HgTe in F-43m was studied in SCAN, where its lattice constant a equals 6.489 Å. In experiments on HgTe (F-43m), a = 6.461 Å (zinc-blende).

orthorhombic ErFeO3 in Pnma, #62 was studied in r2SCAN+D3, where its lattice constant a equals 5.565 Å, its lattice constant b equals 7.532 Å and its lattice constant c equals 5.197 Å. In the lab, it shows a = 5.593, b = 7.602, c = 5.269 Å (295 K, powder XRD, on the paper's own axes).

monoclinic CaSi2O5 was studied in rVV10, where its lattice constant a equals 6.417 Å, its lattice constant b equals 8.497 Å, its lattice constant c equals 6.616 Å and its cell angle β equals 113.23 degrees. Measurements on CaSi2O5 (C2/c) find a = 6.342 Å (single crystal, single-crystal X-ray diffraction at room pressure, on the paper's own axes).

orthorhombic PbFeO(BO3) in Pnma, #62 was studied in PBE+U, where its lattice constant a equals 7.292 Å, its lattice constant b equals 6.090 Å and its lattice constant c equals 8.378 Å. When it is measured, a = 7.009, b = 5.941, c = 8.334 Å (X-ray diffraction, on the paper's own axes).

topaz-OH (Al2SiO4(OH)2) in Pnma, #62 was studied in optB88-vdW, where its lattice constant a equals 9.023 Å, its lattice constant b equals 8.588 Å and its lattice constant c equals 4.693 Å.

Within vdW-DF-cx, monoclinic Tl3CuNb2Se12 in P2_1/c, #14 is found to have a lattice constant a of 9.513 Å, a lattice constant b of 13.139 Å, a lattice constant c of 16.768 Å and a cell angle β of 117.89 degrees.

pyrochlore Sn2Ta2O7 was studied in r2SCAN+D3, where its lattice constant a equals 10.603 Å. Experimentally, it has a = 10.48 Å (pyrochlore).

Within AM05, tetragonal TmNi2B2C in I4/mmm, #139 is found to have a lattice constant a of 3.452 Å and a lattice constant c of 10.391 Å. As measured, TmNi2B2C (I4/mmm) has a = 3.49, c = 10.628 Å (5 K, 11B-enriched, neutron powder diffraction).

Within BLYP, tetragonal RuIn3 in P4_2/mnm, #136 is found to have a lattice constant a of 7.217 Å and a lattice constant c of 7.576 Å. Experiment gives it a = 7.003, c = 7.247 Å (diffraction).

hexagonal Sc3In in P63/mmc was studied in rVV10, where its lattice constant a equals 6.416 Å and its lattice constant c equals 5.211 Å. In experiments on it, a = 6.42, c = 5.18 Å (X-ray diffraction).

half-Heusler LiZnN was studied in AM05, where its lattice constant a equals 4.856 Å. When it is measured, a = 4.877 Å (fluorite type).

Within r²SCAN, fcc Ca in Fm-3m, #225 is found to have a lattice constant a of 5.568 Å. Experiment gives it a = 5.56 Å (fcc, X-ray diffraction).